First-principles data

According to DD-r²SCANH, monoclinic MgIn2Se2Te2 [C2] (-3.6% (001) biaxial strain) has a theoretical smallest direct gap of 2.105 eV. According to DD-r²SCANH, trigonal Rb2NaCoH6 [P-3m1] has a theoretical smallest direct gap of 6.432 eV and a median energy of the optical transitions of 12.09 eV. According to HSE06+D3, fcc argon [Fm-3m] has a theoretical smallest direct gap of 10.19 eV, a shear modulus (Hill average) of 1.10 GPa, a Young's modulus (Hill average) of 2.83 GPa, an elastic constant C11 of 3.09 GPa, an elastic constant C12 of 1.82 GPa and an elastic constant C44 of 1.58 GPa. Experimentally, it has a band gap of 14.15 eV, a shear modulus of 1 GPa (solid, 76.8 K, Hill average of single-crystal elastic constants), a Young's modulus of 2.6 GPa (solid, 76.8 K, Hill average of single-crystal elastic constants), a C11 of 2.77 GPa (solid, single crystal, 80 K), a C12 of 1.37 GPa (solid, single crystal, 80 K) and a C44 of 2.25 GPa (fcc, 10 K). At the HSE06@PBE level, zinc-blende gallium mononitride (-2.4% strain along the [110] axis, no transverse cell relaxation) shows a theoretical smallest direct gap of 3.094 eV. When unstrained GaN (zincblende, F-43m) is measured, the band gap is 3.3 eV (low temperature). At the PBEsol level, tetragonal Sr4Hf3O10 [I4/mmm] (pressurized to 5 GPa) shows a theoretical smallest direct gap of 3.815 eV. At the HSE06 level, IrSnTe [P21/c] shows a theoretical smallest direct gap of 1.210 eV and a median energy of the optical transitions of 3.489 eV. According to HSE06+D3, tetragonal sulfurous anhydride [P4_2/mbc] has a theoretical smallest direct gap of 6.267 eV. According to BEEF-vdW, CdS [P42/mnm] has a theoretical smallest direct gap of 1.268 eV. Measurements on CdS (P63mc) find a band gap of 2.4 eV (295 K). At the HSE06+D3 level, monoclinic C4H3RuO4P [Cc] shows a theoretical smallest direct gap of 4.366 eV. At the r2SCAN level, rhombohedral Sc3In3WO12 [R3] shows a theoretical smallest direct gap of 3.456 eV. According to HSE06, monoclinic Ag4SnSiS2Te4 [Cm] (+3.6% strain along the [010] axis, no transverse cell relaxation) has a theoretical smallest direct gap of 1.068 eV, an energy relative to the unstrained cell of 6.008 meV/atom and a uniaxial stress, positive in tension of 1.685 GPa. According to HSE06, trigonal Sr2MgH6 [P-3m1] has a theoretical smallest direct gap of 4.160 eV. According to B3LYP, cyclododecasulfur (elemental sulfur) has a theoretical smallest direct gap of 3.740 eV. According to GW (G0W0@r²SCAN), MgZn4SSe4 [R3m] (+1.5% biaxial strain in the (10-10) plane, other dimensions held) has a theoretical smallest direct gap of 2.665 eV. According to HSE06, orthorhombic Sr2CaMgCl8 [Cmmm] (+1% (100) biaxial strain) has a theoretical smallest direct gap of 6.170 eV, an energy relative to the unstrained cell of 1.038 meV/atom and a mean in-plane stress, positive in tension of 0.670 GPa. At the HSE06 level, hexagonal CuAgSi4N6 [P-6m2] shows a theoretical smallest direct gap of 1.395 eV. At the GW (G0W0@PBE) level, hexagonal CuCNS [P6_3mc] (-2.4% uniaxial deformation along [1-100]) shows a theoretical smallest direct gap of 3.195 eV. When CuCNS (rhombohedral beta-CuCNS, R3m) is measured, the smallest direct gap is 3.84 eV (film, UV-vis absorption). At the GW (G0W0@PBE) level, hexagonal SiSn [P6_3mc] shows a theoretical smallest direct gap of 0.556 eV. At the QSGW level, tetragonal B4P3As [I-42m] (-3% uniaxial deformation along [001]) shows a theoretical smallest direct gap of 1.648 eV. At the r2SCAN level, monoclinic Rb2GeCl4 [C2/m] (in the unit cell of Rb2SnCl4) shows a theoretical smallest direct gap of 3.130 eV. At the HSE06 level, orthorhombic YAlGeO5 [Pbam] ([100], [001] shear strain component = +1.12%) shows a theoretical smallest direct gap of 5.914 eV. According to DSH, monoclinic K2AgAuSe2 [C2/m] has a theoretical smallest direct gap of 3.823 eV. According to SCAN0, rhombohedral perovskite lanthanum gallium oxide (pressurized to 4.5 GPa) has a theoretical smallest direct gap of 7.108 eV. In the lab, LaGaO3 (Pnma) at ambient pressure shows a band gap of 4.4 eV. According to HSE06+D3(BJ), monoclinic C8H7NO2 [P2_1] has a theoretical smallest direct gap of 3.466 eV.